Nb3AlC2 (P63/mmc); SCAN; mean density of states in a window of roughly ±0.4 eV centred on E_F: 0.269 states/eV per atom
rocksalt AgCl (Fm-3m), uniaxially strained by +1.5% along [110]; PBEsol; effective mass of electrons: 0.25 m_e; vs measured: unstrained AgCl (Fm-3m): electron mass 0.302 m_e
TiV3O8 (Pmmm); PET-OMat-S (machine-learned potential); VRH shear modulus G: 105.2 GPa; Young's modulus E in the Hill approximation: 272.9 GPa; isotropic Poisson ratio (VRH): 0.297; isotropic aggregate V_P: 9.121 km/s; v_t (polycrystal): 4.904 km/s; Debye temperature from elastic constants: 746.9 K
cubic perovskite RbPbI3; PET-OMAD-S (machine-learned potential); cell volume per atom: 48 Å^3/atom
TiWO5 (I4mm); PW91 (remark: doubtful); effective mass of electrons: 0.37 m_e
Ge2SSe (P21/m); HSE06@PBE; calculated band-gap energy: 1.5 eV; vs measured: Ge2SSe (alloy, Pnma): band gap 1.28 eV (optical absorption)
ordered Sn0.0625Ge0.0625Si0.875 (P-42m); PBEsol; cell volume per atom: 21 Å^3/atom
Cd4S2SeTe (P3m1), P3m1 order with 20% unlike pairs; PBE+D3(BJ) (remark: doubtful: it includes the strain energy of another functional's geometry); relative energy vs. the P3m1 ordering with 40% heteroatomic pairs: -2.320 meV per atom
diamond cubic Si (Fd-3m); MACE-MPA-0 (machine-learned potential); VRH shear modulus G: 49.17 GPa; Young's modulus E in the Hill approximation: 124.0 GPa; total energy per atom referenced to the hexagonal diamond (lonsdaleite) phase: 2.89 meV per atom; isotropic Poisson ratio (VRH): 0.261; empirically predicted hardness H_V: 7.425 GPa; isotropic aggregate V_P: 8.158 km/s; vs measured: shear modulus 67 GPa (diamond, 298 K, in the (111) plane), Young's modulus 160 GPa (diamond), Poisson's ratio 0.27 (diamond, single crystal, 300 K), microindentation hardness 1150 kgf/mm², longitudinal speed of sound 8430 m/s
1T-HfS2 (P-3m1); GW (G0W0@PBEsol); calculated band-gap energy: 1.7 eV; vs measured: band gap 1.9 eV
GeO (Cmce); optB88-vdW; hole effective mass m_h* harmonically averaged over directions: 1.408 m_e
Pb2TiSnO6 (Fm-3m); PBE0; calculated lowest direct band-gap energy E_dir: 4.890 eV